First-principles data

We ran vdW-DF3-opt2 on PtLiAgSb (F-43m) and found that its cell volume per atom is 17.2 Å³ per atom. When CsPbSb (P63mc) is calculated with DFT (LDA), the cell volume per atom is 39.8 Å³ per atom. When BeHg5Se4Te2 (P3m1) is calculated with r2SCAN+SOC, the cell volume per atom is 29.2 Å³ per atom. When TlIn4I4Br (Immm) is calculated with DFT-r2SCAN, the cell volume per atom is 41.4 Å³ per atom. When Mo5Pt3 (Cmmm) is calculated with DFT-r2SCAN, the cell volume per atom is 15.3 Å³ per atom. When CaNiSi2 (C2/m) is calculated with DFT-HSE06, the cell volume per atom is 17.5 Å³ per atom. We ran DFT-PBEsol on Rb3NbSeTe3 (R3m) and found that its cell volume per atom is 40.0 Å³ per atom. We ran DFT-PBEsol on MgCu2GeTe4 (I-42m) (ε_biax = +1.5% in the (001) plane) and found that its cell volume per atom is 28.1 Å³ per atom. We ran rVV10 on CuAgWS4 (I222) and found that its cell volume per atom is 23.1 Å³ per atom. When Hf2TaSi6 (C222) is calculated with DFT-r2SCAN, the cell volume per atom is 15.4 Å³ per atom. When K2LiAs (R3m) is calculated with PET-OMat-S (machine-learned potential) (remark: doubtful: it relaxed to a cell whose proportions differ from the given one's by over 8%), the cell volume per atom is 33.1 Å³ per atom. We ran DFT-r2SCAN on orthorhombic cadmium stannate (ε_biax = +2.4% in the (100) plane) and found that its cell volume per atom is 13.0 Å³ per atom. In the lab, unstrained Cd2SnO4 (Pbam) shows a volume of 12.51 Å³/atom (diffraction). When Pd2In3 (P-3m1) is calculated with DFT-HSE06, the cell volume per atom is 20.0 Å³ per atom. We ran PET-OMAD-S (machine-learned potential) on Nb3Al5 (Cmmm) and found that its cell volume per atom is 16.1 Å³ per atom. We ran PET-OMat-S (machine-learned potential) on NbMoGe2 (P3m1) and found that its cell volume per atom is 16.7 Å³ per atom. We ran HISS on As3AlN4 (R3m) (remark: doubtful: it relaxed to a cell whose proportions differ from the given one's by over 8%) and found that its cell volume per atom is 17.0 Å³ per atom. We ran DFT-r2SCAN on A15 V3Au and found that its cell volume per atom is 14.2 Å³ per atom. In the lab, V3Au (Pm-3m) shows a volume of 15.57 Å³/atom (diffraction). We ran PET-OMat-S (machine-learned potential) on Li2InGaSe2Te2 (C2) and found that its cell volume per atom is 28.8 Å³ per atom. We ran DFT-PBEsol on Ga4Se3S5 (P1) (ε_biax = -1.2% in the (001) plane) and found that its cell volume per atom is 22.3 Å³ per atom. We ran vdW-DF-C09 on Hf3Mg2 (R-3m) and found that its cell volume per atom is 20.9 Å³ per atom. When BaBiO2I (I4mm) is calculated with DFT-r2SCAN, the cell volume per atom is 24.8 Å³ per atom. In the lab, BaBiO2I (Cmcm) shows a volume of 24.69 Å³/atom (diffraction). When Ba3CaZn4Ge4 (C2/m) is calculated with DFT-r2SCAN, the cell volume per atom is 26.2 Å³ per atom. When germanium disulfide (I-42d) (ε_biax = +3% in the (001) plane) is calculated with DFT-PBEsol, the cell volume per atom is 24.0 Å³ per atom. Experimentally, unstrained GeS2 (I-42d) has a volume of 22.88 Å³/atom (diffraction). We ran rVV10 on Zn2LaPtGa (I4mm) and found that its cell volume per atom is 20.5 Å³ per atom.